rhombohedral Y5Ce3N8 (R-3m, #166) was studied in DFT-r2SCAN, where its cell volume per atom equals 15.3 Å3/atom.
K2In2B2P4O16(OH)2 (P-1) was studied in DFT-r2SCAN, where its cell volume per atom equals 12.0 Å3/atom.
Within DFT-r2SCAN, tetragonal GaNbTa2 (P4/mmm, #123) is found to have a cell volume per atom of 17.1 Å3/atom.
When Sn2Cs2O3 (Pnma) is measured, the volume is 26.63 Å³/atom (diffraction). Within r2SCAN+rVV10, cubic Sn2Cs2O3 (I213, #199) is found to have a cell volume per atom of 25.3 Å3/atom.
tetragonal Zn9Pt2Ba (I41/amd, #141) was studied in DFT-r2SCAN, where its cell volume per atom equals 16.8 Å3/atom.
Within DFT-r2SCAN, monoclinic RhRu5Ta4 (C2/m, #12) is found to have a cell volume per atom of 15.3 Å3/atom.
Within r2SCAN+rVV10, monoclinic CeCI (C2/m, #12) is found to have a cell volume per atom of 26.6 Å3/atom.
Within DFT-r2SCAN, orthorhombic Ga4Pt2ScCa (Amm2, #38) is found to have a cell volume per atom of 17.7 Å3/atom.